- Ag4SeF2 (P21/m, monoclinic): r²SCAN+D3(BJ) (remark: doubtful: it includes the strain energy of another functional's geometry) formation enthalpy -0.68 eV atom⁻¹
- PdPtSi (F-43m, cubic): LAK average DOS within approximately ±0.2 eV of the Fermi level 0.438 states/eV per atom, mean Fermi speed 6.887 10⁵ m/s
- Ta2Sr2O7 (Cmc21, orthorhombic), +0.75% uniaxial strain along [010]: r2SCAN (remark: doubtful) orientationally averaged effective hole mass (harmonic average) 1.907 m_e
- CrHf3N4 (R-3m, rhombohedral): WC (remark: doubtful: it includes the strain energy of another functional's geometry) formation enthalpy -1.79 eV atom⁻¹
- AlSb (Cm): PBEsol formation enthalpy 0.14 eV atom⁻¹; vs experiment: AlSb (zincblende, F-43m): formation enthalpy = -50.4 kJ/mol, or -0.261 eV/atom (298.15 K)
- orthorhombic SrSnO3 (Pnma), +3.6% shear strain between [001] and [010]: r²SCAN+D3(BJ)-ATM calculated energy band gap 2.67 eV; vs experiment: unstrained SrSnO3 (Pnma): band gap = 3.9 eV (powder, 295 K, UV-Vis-NIR reflectance)
- CuSrSe2 (Cmcm, orthorhombic), +2.4% biaxial strain in the (001) plane: PBEsol average DOS within approximately ±0.2 eV of the Fermi level 0.145 states/eV per atom, energy relative to the unstrained structure 7.522 meV/atom, ⟨σ∥⟩ (tension positive) 1.940 GPa
- AlIn2Se4 (I-4, tetragonal): r2SCAN lattice constant a 6.135 angstrom, lattice parameter c 10.91 angstrom, calculated density 4.630 g/cm³, mean nearest-neighbour (NN) spacing 2.489 angstrom
- PtHf3S2Se6 (P2/m, monoclinic): r²SCAN+D3(BJ) cell volume per atom 23.6 Å^3/atom
- Al4PtCoRh2 (R-3m, rhombohedral), -2% biaxial strain in the (0001) plane: PBEsol+DMFT maximum dynamically screened moment of a d shell in the paramagnetic state 0.523 μB, largest instantaneous d-shell magnetic moment 1.381 μB, quasiparticle mass enhancement 1/Z 1.529
- Ba5Mg (P-62m): PBEsol frequency of the lowest Γ-point optical mode (negative values denote imaginary frequencies) 37.54 cm⁻¹
- Al5CoPt4 (P4/mmm, tetragonal), +1.5% shear strain between [001] and [100]: r2SCAN magnetic moment per atom 0.09 μB per atom
- ordered WTe0.25S1.75 (R3m, rhombohedral): GLLB-SC orientationally averaged effective hole mass (harmonic average) 0.862 m_e
- Cu2BaO2 (I41/amd, tetragonal), +3% biaxial strain in the (001) plane: optB88-vdW energy relative to the unstrained structure 7.793 meV/atom, ⟨σ∥⟩ (tension positive) 2.379 GPa
- NiAs-type BeTe (P63/mmc, hexagonal), at 10 GPa: GFN1-xTB (tight binding) cell volume per atom 16.3 Å^3/atom
- TlK2PO4 (Imm2, orthorhombic), -0.75% biaxial strain in the (001) plane: PBEsol (remark: doubtful) CBM effective mass 1.07 m_e
- Cu7MgS5Se3 (P3m1, trigonal): r2SCAN average DOS within approximately ±0.4 eV of the Fermi level 0.760 states/eV per atom
- Ga3InAlN5 (R3m): PBEsol (remark: doubtful) orientationally averaged effective hole mass (harmonic average) 0.705 m_e
- ordered InAs0.5SbP2.5 (I-4m2, tetragonal), on the lattice of In2AsAl2P5: PBEsol mean nearest-neighbour (NN) spacing 2.423 angstrom, average nearest-neighbor distance at the 4-coordinate Sb site 2.556 angstrom
- LaYScAlO6 (R3): LDA orientationally averaged effective hole mass (harmonic average) 1.798 m_e
- ordered In0.8Ga0.2As0.2Sb0.8 (Imm2, orthorhombic), +1.6% biaxial strain in the (001) plane: r2SCAN d_max from As to its first coordination shell 2.707 angstrom, strain perpendicular to the (001) plane -1.705 %
- ZrCr4Se8 (P-3m1, trigonal), +2.25% biaxial strain in the (0001) plane, other dimensions held: HSE06 maximum atom-resolved spin moment 3.187 μB
- Al2Pd5U (I4/mmm, tetragonal), +2.25% biaxial strain in the (110) plane: HSE06 calculated energy band gap 0.00 eV
- MnBa2TeO6 (Fm-3m, cubic): HSEsol calculated energy band gap 1.78 eV